Task: estimate the HSE06 hybrid DFT result for kappa-Al2O3.
Answer: computed band gap Eg 7.01 eV
In experiments on Al2O3 (phase not stated), the band gap is 8.8 eV (direct).

Task: estimate the DFT (PBEsol) result for Cs2PdF6 (Fm-3m) (+1% uniaxial strain along [111]).
Answer: computed band gap Eg 2.26 eV

Q: What does HSE03 give for ordered Ba0.5Ca0.5HfO3 (Fm-3m)?
A: The computed lowest direct band-gap energy E_dir is 4.991 eV.

Q: What does optB88-vdW give for RhPt (P4/mmm) (ε_biax = -0.8% in the (110) plane)?
A: The density of states N(E) averaged over approximately EF ± 0.2 eV is 1.853 states/eV per atom, the strain energy Es is 1.442 meV atom⁻¹ and the avg. in-plane stress (+ = tension) is -2.563 GPa.

Task: estimate the GW (G0W0@PBEsol) result for SrCaPI (Pmm2).
Answer: computed band gap Eg 1.73 eV

Task: estimate the PET-OMAD-S (machine-learned potential) result for w-BN (ε_biax = +0.8% in the (11-20) plane).
Answer: atomic volume 6.0 Å3/atom
Measurements on unstrained BN (F-43m) find a volume of 5.91 Å³/atom (diffraction).

Task: estimate the r2SCAN meta-GGA result for PdSe2 (Pa-3) (+1.5% biaxial strain in the (110) plane, other dimensions held).
Answer: density of states N(E) averaged over approximately EF ± 0.4 eV 0.576 states/eV per atom, strain energy Es 5.278 meV atom⁻¹ and avg. in-plane stress (+ = tension) 2.712 GPa

Task: estimate the DFT (PBEsol) result for K2BiSbO6 (R3).
Answer: computed band gap Eg 1.39 eV